Simulation summary

formula	symmetry	case	functional	remark	result	experimental value
KBaZrNbO6	F-43m	-	SCAN	-	mean electron mass 0.51 electron masses	-
rock-salt lanthanum monosulphide	Fm-3m	-	DFT-r2SCAN	-	volume 25.5 Å³ per atom	volume 25.08 Å³/atom (diffraction)
Ge2Al2S5	P-3m1	-	rVV10	-	energy of formation -0.77 eV per atom	-
YSc4N5	R-3m	-	PET-MAD-S 1.6 (machine-learned potential)	-	elastic constant C44 155.7 GPa; Poisson's ratio (Hill average) 0.169; longitudinal speed of sound in a polycrystal 9.050 km/s; transverse speed of sound in a polycrystal 5.711 km/s; elastic Debye temperature 819.2 K	-
K2TiWO6	P4/mmm	-	DFT-r2SCAN	-	energy of formation -2.61 eV per atom	-
defect chalcopyrite zinc selenogallate	-	+3% biaxial strain in the (001) plane, other dimensions held	DFT (LDA)	-	calculated band gap 1.27 eV	unstrained ZnGa2Se4 (defect chalcopyrite, I-4): band gap 2.2 eV (298 K, approximate)
LN	C2/m	-	DFT-PBEsol	-	shortest distance from O to its first shell of neighbours 1.943 Å; longest distance from O to its first shell of neighbours 2.074 Å	-
ordered Ge1.5Si1.5N4	C2	+1.5% shear strain between [010] and [001]	DFT-PBE	doubtful	hole mass (harmonic mean over directions) 1.309 m_e	-
ordered SnSe0.5S1.5	-	free-standing 2D crystal, +1.5% biaxial strain in its plane	HSE06@PBE	-	calculated smallest direct gap 2.009 eV	-
γ-cuprous iodide	-	-2.25% biaxial strain in the (111) plane	DFT-PBEsol	doubtful	static permittivity 7.6	unstrained CuI (F-43m): static permittivity 6.5
GaBO2Te	Cc	-	DFT-PBEsol	-	lattice constant a 7.587 Å; lattice constant b 9.304 Å; lattice constant c 5.183 Å; density 5.361 g/cm³; mean distance to the nearest neighbour 1.769 Å; β of the conventional cell 125.6 °	-
Al3Ta3N8	Pm	-	HSE06@PBE	-	calculated band gap 3.24 eV	-
In3BP4	P-43m	at 1.5 GPa	DFT-PBEsol	doubtful	hole mass (harmonic mean over directions) 0.461 m_e	-
Ni3Sn2Bi2	Cm	-	DFT-PBEsol	-	volume 18.9 Å³ per atom	-
HfTaC2	R-3m	-	PW91	-	density of states within about 0.2 eV of the Fermi level 0.283 states/eV per atom; mean Fermi velocity 7.390 10⁵ m/s	-
ZrSi3O8	Fmm2	-	AM05	doubtful	hole mass (harmonic mean over directions) 1.991 m_e	-
ordered Si0.5Ge0.5	P-6m2	-1.6% biaxial strain in the (0001) plane	DFT-r2SCAN	doubtful	mean electronic relative permittivity 12.61	-
Zn3PBi	Pmm2	+2.4% biaxial strain in the (001) plane, other dimensions held	DFT-PBE	-	density of states within about 0.2 eV of the Fermi level 0.254 states/eV per atom; mean in-plane stress, positive in tension 2.226 GPa	-
InAl2BN4	P3m1	-	DFT-PBE	-	density 4.545 g/cm³; mean distance to the nearest neighbour 1.807 Å; lattice constant a 3.112 Å; lattice constant c 10.27 Å; mean distance from the In site to its 4 nearest neighbours 2.088 Å	-
zirconium mononitride	P63/mmc	on the lattice of NbN	AM05	-	density of states within about 0.2 eV of the Fermi level 0.292 states/eV per atom	-
NiCo2PtAl2	P-4m2	-	EAM (force field)	doubtful: it relaxed to a cell whose proportions differ from the given one's by over 8%	volume 15.5 Å³ per atom	-
Pb2SeTe	P2/m	P4/mmm order	DFT-r2SCAN	-	density 7.961 g/cm³; mean distance to the nearest neighbour 3.186 Å	-
InBP2	P-4m2	+3% biaxial strain in the (001) plane	DFT (LDA)	-	calculated band gap 0.33 eV	-
Cs2FCl	R-3m	-	SevenNet-0 (machine-learned potential)	-	bulk modulus 17 GPa	-
defect chalcopyrite HgGa2S4	I-4	+2% uniaxial strain along [001], other dimensions held	PBE+D3(BJ)	-	hole mass (harmonic mean over directions) 0.412 m_e	-
GeBiSbTe4	R3m	-0.8% biaxial strain in the (0001) plane	rVV10	-	lattice constant a 4.366 Å; lattice constant c 41.18 Å; density 6.695 g/cm³; mean distance to the nearest neighbour 3.058 Å; shortest distance from Bi to its first shell of neighbours 3.103 Å; longest distance from Bi to its first shell of neighbours 3.376 Å	-
Ga2BSbAs2	P3m1	-	DFT-PBEsol	-	elastic constant C13 33.78 GPa; elastic constant C33 174.8 GPa; elastic constant C44 44.63 GPa; Poisson's ratio (Hill average) 0.226; Vickers hardness (empirical estimate) 7.878 GPa; longitudinal speed of sound in a polycrystal 5.154 km/s	-
CoFe	Amm2	+1.2% biaxial strain in the (100) plane	DFT-PBEsol	-	volume 11.0 Å³ per atom	unstrained CoFe (Pm-3m): volume 11.66 Å³/atom (diffraction)
GeSb2Te4	-	sheet	DFT-PBE	-	mean in-plane Young's modulus of the sheet 83.32 N/m	-
HfVSe4	P2/m	at 4 GPa	DFT-PBE	-	net moment 0.19 μB per atom	-
MnHg2Te3	Cm	+1.5% shear strain between [010] and [001]	DFT-PBE	-	net moment 0.00 μB per atom	-
Sc6RhTe2	P-62m	-	DFT-PBEsol	-	density 5.437 g/cm³; mean distance to the nearest neighbour 2.843 Å; lattice constant a 7.705 Å; lattice constant c 3.730 Å; mean distance from the Rh site to its 6 nearest neighbours 2.643 Å	a = 7.718, c = 3.838 Å (diffraction)